DFT results

FeNi6Sb (#123) was studied in PBEsol, where its cell volume per atom equals 11.6 Å^3/atom.
Ba2CoPtN (#123) (cell parameters taken from Ca2CoPtN) was studied in TM (remark: doubtful), where its largest atomic spin magnetic moment equals 0.098 μ_B.
ordered InP0.5As0.5 (#123) was studied in PET-MAD-S 1.6 (machine-learned potential), where its frequency of the lowest Γ-point optical mode (negative values denote imaginary frequencies) equals 49.19 1/cm.
Within GW (G0W0@r2SCAN), CdGa2S2Se2 (#1) (cell parameters taken from MnGa2S2Se2) is found to have a computed electronic band gap of 3.14 eV. In the lab, unstrained CdGa2S2Se2 (phase not stated) shows a band gap of 2.67 eV (300 K, direct, absorption).
AsNS2F6 (#12) (2 GPa) was studied in HSE06+D3, where its computed lowest direct band-gap energy E_dir equals 3.396 eV.
Within rVV10, C8H6N2O2Se4 (#2) is found to have a hole eff. mass (directional harmonic avg.) of 0.396 mₑ.
Ag8Pb (#139) (cell parameters taken from Ag8Ga) was studied in r²SCAN, where its mean nearest-neighbour distance equals 2.814 Å and its average nearest-neighbor distance at the 12-coordinate Pb site equals 2.940 Å.
Within MS1, Cd2Zn5S7 (R3m) (remark: doubtful: it includes the strain energy of another functional's geometry) is found to have a formation energy of -0.72 eV per atom.
AuSn (#123) was studied in PET-MAD-S 1.6 (machine-learned potential) (remark: doubtful), where its VRH shear modulus G equals 3.79 GPa, its VRH Young's modulus equals 11.19 GPa, its C11 equals 80.43 GPa, its C12 equals 77.67 GPa, its C13 equals 77.64 GPa and its C33 equals 80.29 GPa. Experimentally, AuSn (δ, P63/mmc) has a Young's modulus of 87 GPa (bulk specimen, nanoindentation).
Within PBEsol, ordered Rb0.5K0.5AgCl3 (#2) (remark: doubtful: two programs disagree under PBEsol) is found to have a cell volume per atom of 28.8 Å^3/atom.
Within LDA, FeTe (#194) is found to have a density of electronic states g(E) within roughly 0.2 eV on either side of the Fermi level of 0.829 states/eV per atom, an average vF of 3.347 10⁵ m/s, a spin polarisation of the electronic states near the Fermi level of -9.87 % and a largest atomic spin magnetic moment of 1.109 μ_B. In experiments on FeTe (P4/nmm), the ordered moment is 2 μB (for Fe, approximate, slightly off-stoichiometric).
C2H8MgN2O4S2 (#14) was studied in r2SCAN+D3(BJ), where its cell volume per atom equals 12.0 Å^3/atom. Experimentally, C2H8MgN2O4S2 (P21/c) has a volume of 12.83 Å³/atom (diffraction).
Within PET-OMat-S (machine-learned potential), Mn3NiAl4 (#69) is found to have a VRH shear modulus G of 66.71 GPa, a VRH Young's modulus of 168.1 GPa, a highest Gamma-point phonon wavenumber of the calculated cell of 375.8 1/cm, a νH of 0.260, a speed of sound (longitudinal, polycrystalline) of 6.160 km/s and a polycrystalline transverse sound velocity of 3.510 km/s.
Within PBEsol, B1 CdS is found to have a cell volume per atom of 19.7 Å^3/atom. When CdS (F-43m) is measured, the volume is 24.81 Å³/atom (diffraction).
Pb2Cd2SnS5 (#107) was studied in r²SCAN, where its cell volume per atom equals 24.2 Å^3/atom.
Within PBEsol, Rb2Pt3S4 (#69) (biaxially strained by -2% in the (001) plane) is found to have a maximum distance from Rb to its first-shell neighbors of 4.574 Å and a lattice strain perpendicular to the (001) planes of 2.209 %.
ZnNi5 (P-62m) was studied in LDA (remark: doubtful: it includes the strain energy of another functional's geometry), where its formation energy equals -0.06 eV per atom.
Within MACE-MPA-0 (machine-learned potential), HfPd2Co (#123) is found to have a formation energy of -0.58 eV per atom.
TaRh3Co3Al (#38) was studied in PBEsol, where its density of electronic states g(E) within roughly 0.2 eV on either side of the Fermi level equals 0.943 states/eV per atom, its VRH shear modulus G equals 102.4 GPa, its VRH Young's modulus equals 271.0 GPa, its νH equals 0.323, its speed of sound (longitudinal, polycrystalline) equals 5.877 km/s and its polycrystalline transverse sound velocity equals 3.005 km/s.
Within HSE06, C18H19Cl2FeN6O3S2 (#9) is found to have a net magnetization of 0.10 Bohr magnetons per atom.
Ti4TaAl5 (#123) was studied in MACE-MPA-0 (machine-learned potential), where its incompressibility equals 136 GPa.
Within PBEsol, TaTiAl10 (#148) (biaxially strained by -1.5% in the (11-20) plane) is found to have a density of electronic states g(E) within roughly 0.4 eV on either side of the Fermi level of 0.441 states/eV per atom, a strain energy of 5.512 meV per atom and an average in-plane stress (tensile positive) of -3.737 GPa.
Within optB88-vdW, CsCaSbCl6 (#149) (biaxially strained by +0.5% in the (0001) plane) is found to have a computed electronic band gap of 3.41 eV.
Within LAK, hexagonal InGaO3 (P63/mmc) (remark: doubtful: it includes the strain energy of another functional's geometry) is found to have a formation energy of -2.12 eV per atom.